DFT results

1. In4GaAs4Sb [R3m], (11-20) surface, 6.5 Å film: GGA-PBE (remark: doubtful: it includes the strain energy of another functional's geometry) surface energy per unit area 0.46 J/m2
2. (11$\bar{2}$0)-oriented Cd$_2$ZnS$_3$ surface [P3m1], 4.1 Å film: GGA-PBE ionization potential 6.06 eV
3. SnPtS4 [P3m1], Cr substituting for Pt, 1 in 4: GGA-PBE (remark: doubtful: it includes the strain energy of another functional's geometry) ΔE$_{sub}$ 0.95 eV
4. titanium dioxide-B: PET-OMat-S (machine-learned potential) V/N 12.2 Å³ per atom [observed: TiO2 (P42/mnm): volume = 10.38 Å³/atom (diffraction)]
5. (1 1 0)-oriented ScInN$_2$ surface [P4/mmm], 11.5 Å film: HSE06 (remark: doubtful: the step to a band edge, which was taken from another method's bands, may not hold here) E$_{vac}$ − E$_{CBM}$ 3.43 eV
6. Ga4AsSb3 [Amm2], neutral As vacancy, 32-atom cell: GGA-PBE mean outward NN displacement Δr around the defect -0.001 Å, maximum host-atom displacement Δr$_{max}$ 0.636 Å
7. YbSi [Cmcm]: GGA-PBEsol V/N 22.3 Å³ per atom
8. NbWS2Se2 [P3m1], Ta substituting for W, 1 in 4: GGA-PBEsol (remark: doubtful) electronic density of states near the Fermi level (within about 0.4 eV) 0.505 states/eV per atom
9. (1 0 0)-oriented HfZrCu surface [I4mm], 9.5 Å film: GGA-PBE work function 3.59 eV
10. GaAlAs2 [Pmc21], (010) surface, 6.9 Å film: GGA-PBE (remark: doubtful: it includes the strain energy of another functional's geometry) surface energy per unit area 0.63 J/m2
11. TiWCu [P3m1], W$_{Ti}^{0}$ center, 27-atom cell: GGA-PBE electronic density of states near the Fermi level (within about 0.4 eV) 1.013 states/eV per atom
12. W$_2$MoSi$_6$ [C222], Vac$_{Si}^{0}$ center (next to 1 Mo, 5 Si and 4 W), 36-atom cell, from the pure elements: PET-OMat-S (machine-learned potential) E$_{form}$ 0.67 eV